Computed values

Crystal & Space group & System & expt. & Functional & Remark & Computed energy gap [eV] \\
\hline
VCr7 & I4/mmm & at a pressure of 2 GPa & - & LDA & - & 0.0 \\
cubic perovskite BTO & - & - & band gap 3.41 eV (thermal gap from high-temperature equilibrium conductivity (above 600 C), conductivity minimum vs PO2) & GW (G0W0 from PBE) & - & 3.0 \\
KO4Cl & P42/nmc & - & KO4Cl (Pnma): band gap 6.0 eV (approximate value) & r2SCAN+D4 & - & 6.3 \\
NaZn4As3 & R-3m & uniaxially strained by -1.6% along [11-20] & - & HSE06 & - & 0.7 \\
Ti2SSe3 & P2/m & - & - & TM & - & 0.0 \\
SrRhIrGe2 & I-4m2 & +1.5% biaxial strain in the (110) plane & - & HSE12 & - & 0.0 \\
1T-HfS2 & P-3m1 & - & band gap 2.06 eV (20 K, transmittance and thermoreflectance) & HSE06 & - & 1.8 \\
HfSnO4 & Pm & - & - & GW (G0W0 from PBE) & doubtful: the cells may differ in a second way, such as a distortion that only some of them made, so their differences needn't come from the stated change & 3.4 \\
SbSO & I4/mmm & at 2 GPa & - & HSE06 & doubtful & 0.3 \\
Ga5Al3PSb7 & Pmm2 & - & - & r2SCAN & - & 0.6 \\
MnFe2Pt2Pd5 & P4mm & - & - & WC & - & 0.0 \\
Mn3CuPtNi7 & Pmmm & - & - & AM05 & - & 0.0 \\
ScPbIO6 & P312 & - & - & B3LYP & - & 3.6 \\
La3SO3 & R-3 & - & - & PBEsol & - & 0.2 \\
LaY2O4 & Cmcm & -0.75% (001) biaxial strain & - & HSE06 & - & 0.0 \\
LaTiNbO6 & P-31c & - & - & MS2 & - & 3.9 \\